DFT results

DD-r2SCANH with spin-orbit coupling gives cristobalite-like GeSe2 [I-42d] a difference between the lowest direct and fundamental band gaps (E_dir − Eg) in DD-r2SCANH of 0.36 eV. r2SCANh gives SrTaO2N [P212121] an E_f of -2.68 eV per atom. r²SCAN gives YPaPt2 [Pmmn] a bulk modulus (K) of 133 GPa, a shear modulus μ of 38 GPa and a modulus of elasticity of 105 GPa. r²SCAN predicts that Ca6MgNi2 [Immm] has a density of 2.37 g/cc, an energy above the lowest-energy combination of other phases of 40 meV/atom, an E_coh per atom of 2.65 eV per atom and a Fermi-level density of states of 0.74 per eV per atom. r²SCAN predicts that orthorhombic Co₂InSe₄ [Pmn2₁] has a net magnetization of 0.00 μB/atom. GGA-PBE gives NbFeAs [P-62m] (no spin) a density of 8.75 g/cc, an E_coh per atom of 5.36 eV per atom and a Fermi-level density of states of 1.48 per eV per atom. r²SCAN gives rhombohedral Li₂MgTi₃O₈ [R-3m] a computed Eg^dir of 2.95 eV. r²SCAN gives orthorhombic Zr₆Ti₇B₁₆ [Immm] a mean atomic volume of 11.2 Å^3/atom. r2SCAN+rVV10 gives SrGa3 [Cmcm] a mean atomic volume of 22.2 Å^3/atom. r²SCAN predicts that tetragonal ThPb [I4₁/amd] has a net magnetization of 0.00 μB/atom. derived from a Pourbaix diagram (r2SCAN+U, with tabulated energies of ions and oxides) predicts that ilmenite-type manganese metastannate has a worst-case Pourbaix instability ΔG_pbx normalised per manganese atom (pH = 0, E = 1.23 to 1.8 V) of 2.82 eV. r2SCAN+rVV10 gives Ag2HgSnSe4 [I222] a density of 6.83 g/cc, an energy above the lowest-energy combination of other phases of 42 meV/atom and an E_coh per atom of 2.91 eV per atom. In experiments on Ag2HgSnSe4 (orthorhombic, Pmn21), the density is 6.523 g/cm³ (calculated from X-ray cell).